Formula & Space group & Case & Theory & Remark & Result & expt. \\
\hline
NaRhF6 & R-3 & - & DFT-LDA & - & magnetic moment 0.25 μB/atom & - \\
marcasite-type FeSe$_{2}$ & - & biaxially strained by +1% in the (010) plane & PET-OMAD-S (machine-learned potential) & - & mean lattice thermal conductivity at 300 K 23.27 W/(m K); mean lattice thermal conductivity at 300 K with a single isotope of each element 26.99 W/(m K) & unstrained FeSe2 (Pnnm): thermal conductivity 7.96 W/(m K) (polycrystal, 99.7% dense, 300 K, less the electrons' part, laser flash) \\
hexagonal NbS$_{2}$ & #194 & - & rVV10 & - & volume 19.7 Å³/atom & - \\
sulvanite-type Cu$_{3}$Te$_{4}$V & #215 & - & r2SCAN meta-GGA & without LO-TO splitting & highest zone-center phonon 293 cm-1 & - \\
rhombohedral MgSnTe$_{2}$ & #166 & - & DFT (PBEsol) & - & formation energy -0.54 eV/atom & - \\
tetragonal CaSn$_{2}$Y & #123 & - & r2SCAN-L & - & density of states within about 0.2 eV of the Fermi level 0.580 states/eV per atom; mean Fermi velocity 6.533 10⁵ m/s & - \\
tetragonal AgLiPd$_{6}$Pt$_{4}$ & #139 & - & r2SCAN meta-GGA & - & formation energy -0.10 eV/atom & - \\
tetragonal CaIn$_{2}$La$_{4}$N$_{2}$Sr & #139 & uniaxial [110] strain of +3.6%, laterally clamped & DFT (PBEsol) & - & energy relative to the unstrained cell 12.19 meV/atom; uniaxial stress, positive in tension 4.027 GPa & - \\
tetragonal AuNb$_{2}$Ti$_{3}$ & #123 & - & HSE06 hybrid DFT & - & density of states within about 0.2 eV of the Fermi level 1.075 states/eV per atom & - \\
tetragonal AlAs & #136 & - & r2SCAN meta-GGA & - & lattice constant a 6.891 Å; lattice constant c 4.034 Å; density 3.534 g/cm³; mean distance to the nearest neighbour 2.441 Å; shortest distance from As to its first shell of neighbours 2.441 Å; longest distance from As to its first shell of neighbours 2.476 Å & AlAs (cubic, F-43m): density 3.731 g/cm³ (single crystal) \\
AlBN2 & P3m1 & +0.5% biaxial strain in the (0001) plane & DFT (PBEsol) & - & lowest optical phonon at the zone centre (negative if imaginary) 301.7 cm⁻¹; mean lattice thermal conductivity at 300 K 24.12 W/(m K); lattice thermal conductivity across the c axis at 300 K 19.23 W/(m K); lattice thermal conductivity along the c axis at 300 K 33.91 W/(m K); mean lattice thermal conductivity at 300 K with a single isotope of each element 24.31 W/(m K) & - \\
orthorhombic C$_{3}$Mo$_{4}$Si & #25 & - & MS-PBEl & - & formation energy 0.13 eV/atom & - \\